Benchmark for EuB6 (Pm-3m)

C44. Calculations give 72.8 GPa with r2SCAN, 61.67 GPa with PBEsol, 74.3 GPa with HSE06, 65.6 GPa with BLYP, 46.2 GPa with PET-OMat-S (machine-learned potential), 75 GPa with PBE0, 64.7 GPa with rev-vdW-DF2, 63.6 GPa with PBE, 65.5 GPa with LDA, 69.3 GPa with vdW-DF2, 81.5 GPa with r²SCAN0, 65.9 GPa with optB88-vdW, 73.5 GPa with HSEsol and 61.5 GPa with AM05. Measurements give 60 GPa (single crystal, 200 K, ultrasonic).

C11. Calculations give 438 GPa with rVV10, 448 GPa with vdW-DF3-opt2, 458 GPa with revPBE+D3, 446 GPa with HSE06, 410 GPa with vdW-DF2, 428 GPa with BEEF-vdW, 475 GPa with LDA, 446 GPa with PBE0, 427 GPa with B3LYP, 471 GPa with HSE06+D3, 436 GPa with PBE, 455 GPa with r2SCAN, 453 GPa with PBEsol and 453 GPa with AM05. Measurements give 415 GPa (single crystal, 200 K, ultrasonic).

Debye temperature. Calculations give 695.6 K with PBEsol, 633.4 K with PET-OMat-S (machine-learned potential) and 728 K with r2SCAN. Measurements give 735 K.

Volume. Calculations give 10.28 Å³/atom with PET-OMat-S (machine-learned potential), 10.34 Å³/atom with PBE0, 10.33 Å³/atom with BEEF-vdW, 10.18 Å³/atom with HSEsol, 10.34 Å³/atom with HSE06, 10.25 Å³/atom with PBE, 10 Å³/atom with PBE+D3, 10.22 Å³/atom with optB88-vdW, 10.39 Å³/atom with LAK, 10.05 Å³/atom with HSE06+D3, 9.76 Å³/atom with LDA, 10.23 Å³/atom with r2SCAN, 10.64 Å³/atom with revPBE+U and 10.04 Å³/atom with PBEsol. In the lab it is 10.51 Å³/atom (diffraction).

Bulk modulus. Calculations give 167 GPa with LDA, 145 GPa with BLYP, 157 GPa with rVV10, 159 GPa with HSEsol, 150 GPa with BEEF-vdW, 152 GPa with PBE, 157 GPa with r²SCANh, 158 GPa with r²SCAN0, 159 GPa with PBEsol, 155 GPa with PBE0, 147 GPa with vdW-DF2, 158 GPa with r2SCAN, 155 GPa with HSE06 and 150 GPa with B3LYP. In the lab it is 167 GPa (single crystal, 200 K, ultrasonic).

Net moment. Calculations give 0.968 μB/atom with PBEsol, 0.971 μB/atom with revPBE, 1 μB/atom with PBE0, 0.995 μB/atom with HSE06, 0 μB/atom with PBE, 0.977 μB/atom with r²SCAN+D3, 0.977 μB/atom with optB88-vdW, 0.974 μB/atom with optB86b-vdW, 0.986 μB/atom with LAK, 0.988 μB/atom with LDA, 0.974 μB/atom with revPBE+D3, 0.998 μB/atom with revPBE+U, 0.974 μB/atom with rVV10 and 0.979 μB/atom with r2SCAN. In the lab it is 1 μB (saturation moment per atom, cubic hexaboride).